r²SCAN-D4//PBE0-D3(BJ) predicts that the gas-phase reaction Li(iPr-amd) → Li + iPr-amd (iPr-amd: N,N'-diisopropylacetamidinato) (remark: not checked against measurements) has an enthalpy of bond dissociation at 298 K of 348.9 kJ/mol.
PW6B95-D3(BJ)//ωB97X-D3(BJ) gives the gas-phase silylation SiCl(CH3)3 + SiH4 → CH3SiCl(CH3)SiH3 + CH4 (remark: not checked against measurements) an enthalpy of reaction at 298 K of 6.0 kJ/mol.
PBE0-D3(BJ) predicts that the gas-phase reaction Sn(OEt)4 + NH3 → Sn(NH2)(OEt)3 + EtOH (remark: not checked against measurements) has a reaction enthalpy at 298 K of 20.9 kJ/mol and an entropy change of the reaction at 298 K and 1 bar of 36 J/(mol K).
PBE0-D3(BJ)//ωB97X-D3(BJ) gives gas-phase SCl homolysis to S and Cl (remark: not checked against measurements) an energy required to break the bond at T = 0 K of 3.04 eV.
r²SCAN+rVV10 gives trichloro(propyl)silane adsorbed on amorphous SiO2 film surface with an areal OH density of 4.1/nm² (1.45 nm² of surface per supercell) (remark: one patch of a glass that a learned potential made; the slab has a lower form) a μ_cell(after adsorption) − μ_cell(before adsorption), positive for the positive end outward of -0.23 e Å, a ΔE_ZPE of adsorption of 0.02 eV and an entropy change upon adsorption within the harmonic approximation, T = 250 °C, p = 1 bar of -185 J/(mol K).
HSE06//r²SCAN+rVV10 predicts that the removal of one surface atom as H2O(g) on (-111) surface of monoclinic ZrO2, bare at first, then loaded with 5.3 HCl per nm² (periodic surface cell, 1.33 nm² in area) (remark: not checked against measurements; a rebuilt layer, which a real surface needn't reach; an upper bound) has a ΔE_removal at the most favorable site found, with any ligands drawn from the surface of 1.19 eV.
scalar-relativistic r²SCAN gives an isolated neutral C–Co atom pair (lowest-lying state found, unrestricted orbitals) a spin-squared expectation value ⟨S²⟩ at 1.4 Å of 0.75.
r²SCAN+rVV10//rev-vdW-DF2 gives the dissociation step *C2H5 → *CH3 + *CH2 on the (110) facet of W (remark: the same calculation in rev-vdW-DF2 missed its lab check) a reaction barrier measured from the adsorbed reactant of 1.25 eV.
ωB97M-V/C-PCM//B3LYP-D4 gives the HF-mediated hydrolysis of the Si–Cl bond on halogen-etched silicon in aqueous media (cluster model: Si(SiH3)3–Cl) (3 extra explicit H2O, [etchant] = 1 M, direct, adduct-free alternative to the lowest pathway found) (remark: this method missed its lab check) a ΔG‡(25 °C, largest rise from reactants or any earlier minimum) of 48.3 kJ/mol.
transition-state theory on PBE0-D3(BJ) gives the gas-phase reaction MoCpH(CO)3 + H2 → MoH2(CO)3 + CpH (remark: not checked against measurements; the saddle lies below the separated products; oxidative addition wasn't searched) a log10(k_obs/s⁻¹) under pseudo-first-order conditions, 100 Pa co-reactant, 200 °C of -24.6, a log10(k_obs/s⁻¹) under pseudo-first-order conditions, 100 Pa co-reactant, 300 °C of -18.6 and a log10(k_obs/s⁻¹) under pseudo-first-order conditions, 100 Pa co-reactant, 400 °C of -14.6.
RPBE predicts that LaPd2Si2 (lanthanum palladium silicide) [I4/mmm, tetragonal] has a unit cell dimension a of 4.335 Å and a cell parameter along the c axis of 10.0512 Å. In experiments on LaPd2Si2 (I4/mmm), a = 4.284, c = 9.862 Å (ThCr2Si2-type tetragonal, powder X-ray diffraction).
r²SCAN+rVV10 gives a surface Cl atom (bonded to Si of the adsorbate; 2.8 Å above the adsorbate-free surface's top heavy atom) beside reacted SiH2I2 (split into ClH2ISi (with Cl from the slab, with no bond to the surface) and I (on Si)) on Si(100)-(2×1) with the dangling bond of every dimer atom saturated by one Cl (adsorbate coverage of 0.85 per nm²) (remark: other products may be lower) a Cl–Si bond length to the adsorbate of 2.04 Å.
PBEsol on r²SCAN+rVV10 geometries predicts that a vacuum-separated ZrO2 (-111) slab containing 6 cation layers and constructed from the monoclinic structure (space group P21/c) (bare, doped with 1 Ti for Zr per 44 Å² cell, dopants in the outermost cation layer) (remark: not checked against measurements) has a dissolution energy of rutile TiO2 with displaced host cations forming monoclinic ZrO2 of 0.169 eV per Ti and a ΔE_vac(doped) − ΔE_vac(undoped) with ΔE_vac taken as dopant-side face minus far face of 0.19 eV.
DFT (r2SCAN) gives an In atom (neighbours O at 2.10, 2.14, 2.20, 2.21 and 2.32 Å; nearest metal In at 3.25 Å; 4.85 Å from the defect) at an O vacancy (charge +1; the missing O was bonded to 4 In; nearest metals In at 1.9 Å, In at 2.2 Å, In at 2.2 Å, In at 2.7 Å and In at 4.0 Å) in a-In2O3 (remark: a learned potential made the glass; it may ionize in a larger cell; this form is never the stable one in HSE06) a spin-up minus spin-down s-electron count in the atomic PAW sphere of 0.003 electrons, a p-orbital spin population in the atom's PAW sphere of 0.001 electrons and an atomic d spin population ρd within the PAW radius of 0.001 electrons.
HISS gives Ba on Hf's site in monoclinic HfO2 [P21/c] (net spin 1 μB at charge +1 and 0 μB at charge 0) (remark: such values missed their lab check) a vertical photoluminescence energy for electron capture at charge +1 of 3.88 eV.
DFT (r2SCAN) predicts that the interstitial O2 molecule in InGaZnO4 (amorphous, low density, 5.53 g/cm³) (averaged over void-adjacent sites) (remark: a learned potential made the glass; not checked against measurements, and a related check on crystals missed) has an effective Hubbard correlation energy U of the defect of 0.10 eV.
hybrid DFT (HSE06) gives a Si DB with three O nearest neighbours near the Si(001)/SiO2 interface (model #3) (3.6 Å into the amorphous SiO2 from interface 2, total charge 0, reaction: Si-H + HF → Si-F + H2) (remark: one path at one site in one model; not checked against measurements) a reaction energy, ΔE of -0.84 eV.
LAK ΔSCF on r²SCAN geometries gives an In atom (neighbours O at 2.09, 2.10, 2.15, 2.16, 2.19 and 2.58 Å; nearest metal Zn at 3.03 Å) in amorphous multicomponent oxide with In, Ga and Zn cations in a mole ratio of 2:1:1 (defect-free, melt-quenched sample 7) (remark: not checked against measurements; a learned potential made the glass) an In 3d chemical shift in binding energy, referenced to the average of all In sites in the defect-free film of -0.29 eV.
r²SCAN-D4/SMD//B3LYP-D4 gives hydrolysis of the Ge–O bond in the GeO2 cluster model Ge(OH)2F-OGe(OH)3 by H2O in aqueous solution (model with 3 extra explicit waters, reacting associatively in pure water) (remark: this method missed its lab check) a TS4 Gibbs energy ΔG referenced to the separate reactants at 25 °C (Ge–O bond rupture) of 12.1 kJ/mol and a ΔGPC relative to isolated reactants (T = 25 °C) of -0.3 kJ/mol.
DFT (LDA) gives zb-ZnO:Li,B with Li on 16.7% and B on 16.7% of cation sites (zero stress, one Zn32Li8B8O48 special quasirandom structure (SQS)) (remark: the same calculation in HSE06 missed its lab check) a calculated band gap (counting any defect levels) of 1.50 eV.
ωB97M-V//r²SCAN+rVV10 predicts that the reaction SiH3* + H* → SiH2* + H2(g) (elimination from an adsorbed fragment; the group's H leaves with the other site's H, and its Si atom bonds to that site) at two neighbouring atoms of a step's edge (C-SiH3 and C-H) on 4H-SiC(0001) with bilayer-height steps and H termination away from the reaction site (slab model with a 2.62 nm² lateral cell) (remark: not checked against measurements) has a ΔE_rxn (separated products) of 2.53 eV, an E_rxn, adsorbed final state, no desorption of 2.46 eV and an energy cost of desorbing the gaseous product from the surface of 0.07 eV.
ωB97X-D3(BJ) predicts that gaseous Ir(Me-amd)2⁻ (singlet, anion of: bis(N,N'-dimethylacetamidinato)iridium) (remark: more diffuse functions might bind the anion more) has a zero-point energy correction of 7.101 eV.
PBE0-D3(BJ)//ωB97X-D3(BJ) predicts that the gas-phase ion-pair formation e⁻ + EtNH2 → C2H5⁺ + NH2⁻ + e⁻ (parent molecule: ethylamine) (remark: not checked against measurements) has a thermodynamic threshold energy at 0 K of 11.11 eV.
B3LYP-D4/C-PCM with 12 explicit outer waters predicts that aqueous C2H3N3 (singlet, protonated at ring N; ligand, in any protonation state: 1,2,3-triazole) has a mean H-bond count with outer waters (solute as donor) of 1 and a mean number of H-bonds accepted by the solute from the outer waters of 2.3.
r²SCAN+rVV10//rev-vdW-DF2 gives MoON* → MoN* + O* on the Mo/N-terminated β-Mo2N(001) surface (remark: the same calculation in rev-vdW-DF2 missed its lab check) a reaction barrier measured from the adsorbed reactant of 1.22 eV.
optB88-vdW//r²SCAN+rVV10 gives bis(ethylcyclopentadienyl)ruthenium adsorbed on amorphous Ta2O5 film surface with an areal OH density of 4.7/nm² (1.27 nm² of surface per supercell) (remark: not checked against measurements; one patch of a glass that a learned potential made; the slab has a lower form) an E_ads of the molecule (negative = bound) of -1.55 eV.
TASK gives O vacancy near the amorphous Al2O3/amorphous InGa3Zn2O8 interface (distance to interface 1 = 1.2 Å, in a-Al2O3, nearest neighbors 2 × Al, 1 × Ga) (remark: one site in one model; a nearby site is lower; a lower state of another sort isn't counted; includes a wider rearrangement of the stack; not converged with the cell's size; a lower structure may be missing; the same calculation in HSE06 missed its lab check) a Hubbard U of the defect level, U_eff, with q = +1 as the middle charge state of -0.74 eV.
r²SCAN + defect scattering theory gives the point defect F_i in Au [Fm-3m, cubic] a Δρ0/c in the dilute limit of 3.90 μΩ cm per at.%.
ωB97X-D3(BJ) gives the exchange reaction NbI5(g) + Zn(C2H5)2(g) → Nb(C2H5)I4(g) + Zn(C2H5)I(g) a length of the newly formed Nb–C bond in the first product of 2.15 Å, a Mayer bond order of the first product's new niobium–carbon bond of 1.09, a q_Nb (Hirshfeld, product 1) of 0.54 e, a length of the new zinc–iodine bond in the second reaction product of 2.42 Å, a Mayer bond order of the new Zn-I bond in the second product of 1.10 and a charge on the zinc centre in the second product by Hirshfeld partitioning of 0.45 e.
a collision-limit estimate on r²SCAN-D4//PBE0-D3(BJ) predicts that the gas-phase reaction Al(nBu)Cl2 → AlCl2 + nBu (remark: not checked against measurements) has an upper limit of log10 k∞ (k∞ in s⁻¹) at 200 °C of -13.8, an upper limit of log10 k∞ (k∞ in s⁻¹) at 300 °C of -7.8 and an upper limit of log10 k∞ (k∞ in s⁻¹) at 400 °C of -3.7.
DD-PBE0 on HSE06 geometries gives the point defect C_i in β-Si3N4 [P63/m, hexagonal] (charge -1, spin 1/2, about Cs symmetry, nucleus: N with 3 Si at 1.73 to 1.74 Å, 3.47 Å from the atom with the most spin, mean of 2 alike) a ¹⁴N isotropic hyperfine coupling constant of 2.57 MHz, an axial part b of the ¹⁴N hyperfine interaction (A∥ = a_iso + 2b) of 0.31 MHz, a ¹⁴N nuclear quadrupole coupling constant of -2.28 MHz and an atomic spin population (Voronoi partitioning) of 0.006 electrons.
TASK on r²SCAN geometries gives 3C-SiC:B (F-43m, [B] = 3.0×10²¹ cm⁻³, 6.25% of Si sites) (periodic dopants in charge state q = 0, undoped lattice parameters from r2SCAN, w/o SOC) (remark: not checked against measurements) a VBM energy of the doped crystal relative to the pristine VBM, after alignment at the host cores of 0.266 eV, a VBM spectral weight of 97 %, a VBM weight on B of 2.1 %, a doping-induced conduction band edge shift (aligned at the host cores) of 0.257 eV, an unfolded spectral weight of the conduction band minimum of 99 % and a boron character of the conduction band edge of 1.0 %.